Computed values

orthorhombic ordered Zr₀.₅Ti₀.₅Si₂ in F222 by PET-OMat-S (machine-learned potential) → formation energy -0.51 eV/atom
monoclinic CN₇Ta₈ in Pm by DFT-r2SCAN → lattice constant a 5.618 Å, lattice constant b 6.465 Å, lattice constant c 5.736 Å, density 12.42 g/cm³, mean distance to the nearest neighbour 2.051 Å, β of the conventional cell 90.46 °
pyrargyrite silver thioantimonite, biaxial ε∥ = +1.2%, (0001) plane by DFT (LDA) → energy relative to the unstrained cell 0.305 meV/atom, mean in-plane stress, positive in tension 0.201 GPa
orthorhombic ordered Si₀.₅Ge₀.₅O₂ in Cmmm by DFT-PBE → formation energy -2.04 eV/atom
monoclinic ordered Zr₀.₅Ti₀.₅O₂ in C2/m, biaxial ε∥ = -1.5%, (001) plane by DFT-PBE → computed smallest direct gap 2.929 eV [measured: unstrained Zr0.5Ti0.5O2 (alloy, Pbcn): band gap = 3.65 eV (diffuse reflectance at room temperature)]
LiCa3MgB3N6 in R-3m, +3.6% biaxial strain in the (0001) plane by DFT-r2SCAN → lattice constant a 10.38 Å, lattice constant c 5.674 Å, density 2.521 g/cm³, mean distance to the nearest neighbour 1.733 Å, shortest distance from N to its first shell of neighbours 1.336 Å, longest distance from N to its first shell of neighbours 1.336 Å
bismuth-IV, biaxial ε∥ = -0.75%, (100) plane by DFT-PBEsol → longest distance from Bi to its first shell of neighbours 3.692 Å, strain normal to the (100) plane 0.874 %
tetragonal tin monoxide, biaxial ε∥ = +1%, (001) plane by PBE+D3(BJ) (remark: without LO-TO splitting) → highest zone-center phonon 434 cm-1
CrOBr (chromium oxybromide), atomically thin sheet by optB86b-vdW → magnetic moment 1.00 μB/atom
monoclinic LuO₇Si₂Y in C2, uniaxial ε_[001] = +1.6%, ε⊥ = 0 by DFT-r2SCAN → energy relative to the unstrained cell 1.730 meV/atom, uniaxial stress, positive in tension 3.298 GPa
rhombohedral BiClHg₂ in R3m by PET-OMat-S (machine-learned potential) → formation energy -0.19 eV/atom
WTe₂ (tungsten ditelluride), atomically thin sheet, biaxial in-plane strain ε = +1.5% by DFT-PBEsol → mean distance to the nearest neighbour 2.735 Å, height between the outermost atoms 4.121 Å, shortest distance from W to its first shell of neighbours 2.694 Å, longest distance from W to its first shell of neighbours 2.858 Å
trigonal CdSiAs₂ (cadmium silicon arsenide) in P3m1, pressurized to 2 GPa by PBE+D3 → density of states within about 0.2 eV of the Fermi level 0.388 states/eV per atom, mean Fermi velocity 3.840 10⁵ m/s
tetragonal ordered Ba₀.₅Ca₀.₅TiO₃ in P4/mmm, uniaxial ε_[001] = +2%, ε⊥ = 0 by DFT-PBE → energy relative to the unstrained cell 4.387 meV/atom, uniaxial stress, positive in tension 5.471 GPa
hexagonal AgSn in P6₃/mmc by DFT-PBEsol → formation energy -0.01 eV/atom
rhombohedral BiCdSbSn in R3m, lattice fixed to that of PbSnSbBi by DFT-PBE → mean distance to the nearest neighbour 3.165 Å, mean distance from the Cd site to its 7 nearest neighbours 3.239 Å
monoclinic AlAs₃Ga₅P₃ in Pm, biaxial ε∥ = +2.4%, (010) plane by DFT-PBE → lattice constant a 5.748 Å, lattice constant b 3.936 Å, lattice constant c 12.22 Å, density 4.164 g/cm³, mean distance to the nearest neighbour 2.439 Å, shortest distance from As to its first shell of neighbours 2.478 Å
BaTiO3 in Amm2, -3% biaxial strain in the (010) plane by rigid-ion Morse (force field) (remark: doubtful) → volume 12.3 Å³/atom [measured: unstrained BaTiO3 (Amm2): volume = 12.87 Å³/atom (diffraction)]
tetragonal HfO₅W in I4mm, pressurized to 4 GPa by DFT-PBEsol → volume 18.6 Å³/atom
trigonal S₃TeTiW in P3m1 by r2SCAN+rVV10 → magnetic moment 0.13 μB/atom
tetragonal Cu₂NNi₂ in P4/mmm, uniaxial ε_[110] = +1.6%, ε⊥ = 0 by r2SCAN+rVV10 → largest spin moment on one atom 0.558 μB
orthorhombic ordered Ta₁.₅Nb₀.₅O₅ in Amm2 by DFT-PBEsol → longest distance from O to its first shell of neighbours 1.992 Å
Na2HfMoO6 in R3, +1% uniaxial strain along [1-100] by PET-OMat-S (machine-learned potential) → volume 12.3 Å³/atom
tetragonal perovskite lead titanate by PET-MAD-S 1.6 (machine-learned potential) (remark: doubtful: it relaxed to a cell whose proportions differ from the given one's by over 8%; without LO-TO splitting) → highest zone-center phonon 700 cm-1 [measured: highest zone-centre phonon = 626.8 cm⁻¹ (tetragonal perovskite, ceramic, 300 K, unpolarised Raman)]
alpha-tin by DFT-PBEsol → volume 34.8 Å³/atom [measured: volume = 34.19 Å³/atom (diffraction)]
O₄Sn₃Sr, atomically thin sheet by HSE06@PBE (remark: doubtful) → electron affinity 1.18 eV
hexagonal ordered Si₀.₅Ge₀.₅ in P6₃mc by DFT-PBE → volume 22.1 Å³/atom
trigonal ordered In₀.₅Al₀.₅N in P3m1, +1% [0001] uniaxial strain by DFT-PBE → volume 13.3 Å³/atom
rhombohedral ClKPTi in R3m by DFT (LDA) → volume 20.8 Å³/atom
wurtzite gallium nitride by SCAN → formation energy -0.57 eV/atom [measured: formation enthalpy = -160 kJ/mol, or -0.81 eV/atom (298 K, thermochemical tables)]
orthorhombic ordered AlSb₀.₂₅As₀.₇₅ in Amm2 by GFN1-xTB (tight binding) → volume 22.6 Å³/atom
orthorhombic Cu₃In₂Ni₃Sb₂ in Pmm2, biaxial ε∥ = -2.4%, (001) plane by DFT-PBEsol → lattice constant a 4.079 Å, lattice constant b 5.091 Å, lattice constant c 7.510 Å, density 8.941 g/cm³, mean distance to the nearest neighbour 2.467 Å, shortest distance from In to its first shell of neighbours 2.547 Å